First-principles data

Within DFT-r2SCAN, Al₄NiCoPt₂ in P4mm, tetragonal is found to have a volume of 12.9 Å^3/atom. C10H9NO2 in P21 (at 1 GPa) was studied in rVV10, where its volume equals 8.8 Å^3/atom. Experimentally, C10H9NO2 (P21) at ambient pressure has a volume of 9.85 Å³/atom (294 K, diffraction). GaInS₃ in P6₁, hexagonal (-1% biaxial strain in the (0001) plane) was studied in DFT-HSE06, where its volume equals 23.8 Å^3/atom. Within DFT-HSE06, GaAuS₂ in P4₂/m, tetragonal is found to have a volume of 31.6 Å^3/atom. Within PET-OMAD-S (machine-learned potential), HfPbO₃ in I4/mcm, tetragonal is found to have a volume of 13.7 Å^3/atom. When HfPbO3 (Pbam) is measured, the volume is 13.97 Å³/atom (diffraction). Within DFT-HSE06, Cd₃MgSeTe₃ in Amm2, orthorhombic is found to have a volume of 33.2 Å^3/atom. Co5Al in Amm2 (spins ferromagnetic) was studied in DFT-PBEsol, where its volume equals 10.8 Å^3/atom. Al₂InC in P6₃/mmc, hexagonal (at 2 GPa) was studied in DFT-r2SCAN, where its volume equals 14.5 Å^3/atom. Within PET-OMAD-S (machine-learned potential), Ti₄B₃C in Pm3̄m, cubic is found to have a volume of 10.9 Å^3/atom. CrLaH₆ in R3̄m, rhombohedral was studied in DFT-r2SCAN (remark: not the ground state), where its volume equals 9.6 Å^3/atom. SnMgO₂ in I4mm, tetragonal was studied in rev-vdW-DF2, where its volume equals 17.2 Å^3/atom. GaFe₄Ge₃ in R3, rhombohedral was studied in DFT-PBEsol, where its volume equals 12.3 Å^3/atom. Zr₂HfN₂ in Immm, orthorhombic was studied in r²SCAN+SOC, where its volume equals 14.4 Å^3/atom. Within rev-vdW-DF2, tetradymite-type Sb2SeTe2 in R-3m (-1% biaxial strain in the (11-20) plane) is found to have a volume of 30.4 Å^3/atom. Experimentally, unstrained Sb2SeTe2 (R-3m) has a volume of 30.32 Å³/atom (302 K, diffraction). HfTi₂PbO₆ in Fm3̄m, cubic (at 8 GPa) was studied in LAK, where its volume equals 11.6 Å^3/atom. Within DFT (LDA), La₂MgSiSe₆ in R3̄, rhombohedral is found to have a volume of 23.0 Å^3/atom.